Simulation summary

With AM05, we obtain for zinc-blende boron monophosphide a formation enthalpy of -0.43 eV per atom. As measured, BP (F-43m) has a formation enthalpy of -27.6 kcal/mol (cubic, 298 K).
With BEEF-vdW, we obtain for tetragonal caesium superoxide (I4/mmm, #139) a formation enthalpy of -0.94 eV per atom. When CsO2 (I4/mmm) is measured, the formation enthalpy is -137.64 kcal/mol for Cs2O4.
Calculations on orthorhombic dinickel silicide with BEEF-vdW, with its ensemble's spread yield a formation enthalpy of -0.52 eV per atom. In the lab, Ni2Si (Pnma) shows a formation enthalpy of -140.7 kJ/mol, or -0.4861 eV/atom (298 K).
With LAK, we obtain for Ca2MgSi2O7 (P-421m) a formation enthalpy of -3.23 eV per atom. In the lab, it shows a formation enthalpy of -3877.2 kJ/mol (akermanite, 298 K).
Calculations on Zr₅Pb₃ (P6₃/mcm, #193) with revTPSS yield a formation enthalpy of -0.35 eV per atom. In experiments on it, the formation enthalpy is -404.8 kJ/mol (high-temperature direct synthesis calorimetry).
Calculations on ReB₄ (rhenium tetraboride) (P6₃/mmc, #194) with rev-vdW-DF2 yield a formation enthalpy of -0.18 eV per atom.
Calculations on demicheleite-(Cl) (bismuth thiochloride) (Pnma, #62) with PBEsol yield a formation enthalpy of -0.70 eV per atom. In experiments on BiSCl (Pnma), the formation enthalpy is -207.5 kJ/mol (powder, 298 K, decomposition pressure measurements).
With r2SCANh, we obtain for LaAgSb₂ (P4/nmm, #129) a formation enthalpy of -0.90 eV per atom.
Calculations on Li(H₂SeO₃)(HSeO₃) (lithium trihydrogen selenite) (Pc, #7) with BEEF-vdW yield a formation enthalpy of -1.01 eV per atom. Experiment gives it a formation enthalpy of -1371.7 kJ/mol (single crystal, 298.15 K, solution calorimetry).
With AM05, we obtain for half-Heusler niobium iron antimonide a formation enthalpy of -0.39 eV per atom.
Calculations on BiTeI (P3m1) with r2SCANh yield a formation enthalpy of -0.42 eV per atom. In experiments on BiTeI (P3m1), the formation enthalpy is -82.58 kJ/mol (298 K, EMF data of Aliev and Babanly 2008).
With AM05, we obtain for rock-salt CaTe (Fm-3m) a formation enthalpy of -1.62 eV per atom. In experiments on it, the formation enthalpy is -63 kcal/mol.
With AM05, we obtain for Cd₄P₂I₃ (Pbca, #61) a formation enthalpy of -0.31 eV per atom.
With rev-vdW-DF2, we obtain for antifluorite dimagnesium stannide (Fm-3m, #225) a formation enthalpy of -0.23 eV per atom. Experimentally, it has a formation enthalpy of -80.4 kJ/mol (298 K, derived from thermodynamic data).
With BEEF-vdW, we obtain for Cr3Si-type Mo₃Al a formation enthalpy of -0.24 eV per atom.
Calculations on CeCoIn₅ (P4/mmm, #123) with optB86b-vdW yield a formation enthalpy of -0.27 eV per atom.